r²SCAN+rVV10 gives KSbSeS [Cc] a net moment of 0.00 μB per atom. r²SCAN+rVV10 gives K4TiMn2Sb4 [I-42m] a net moment of 0.00 μB per atom. DFT (PBE) gives Te [Cmcm] a net moment of 0.00 μB per atom. r²SCAN+rVV10 predicts that K2SrPb [P63/mmc] has a net moment of 0.00 μB per atom. r²SCAN+U gives TlFeO3 [Pnma] a net moment of 0.00 μB per atom. r2SCAN meta-GGA gives Ra3PbO [Pm-3m] a net moment of 0.00 μB per atom. r2SCAN meta-GGA predicts that La9Mn2I8 [P-3m1] has a net moment of 0.00 μB per atom. r2SCAN meta-GGA predicts that Ag3BCl6 [C2/m] has a net moment of 0.00 μB per atom. r2SCAN meta-GGA gives BaFeO3 [I4/mmm] a net moment of 0.80 μB per atom. Experimentally, BaFeO3 (cubic perovskite, Pm-3m) has a saturation moment per atom of 0.7 μB (powder, in a saturating field, magnetisation). r2SCAN meta-GGA gives CsCa(OH)3 [R3c] a net moment of 0.00 μB per atom. r2SCAN meta-GGA predicts that Li17Sr2 [C2/m] has a net moment of 0.00 μB per atom. r2SCAN meta-GGA gives CeNi4Hg [F-43m] (remark: the magnetic order is undecided) a net moment of 0.02 μB per atom. DFT (PBE) predicts that Ta2IrB6 [P-6m2] has a net moment of 0.00 μB per atom. r2SCAN meta-GGA gives nickel niobate (NiNb2O6) [P42/mnm] a net moment of 0.00 μB per atom. r2SCAN meta-GGA predicts that Gd2ThO2S3 [I4mm] has a net moment of 0.00 μB per atom. r²SCAN+U gives Pd3V2F12 [R-3] a net moment of 0.12 μB per atom.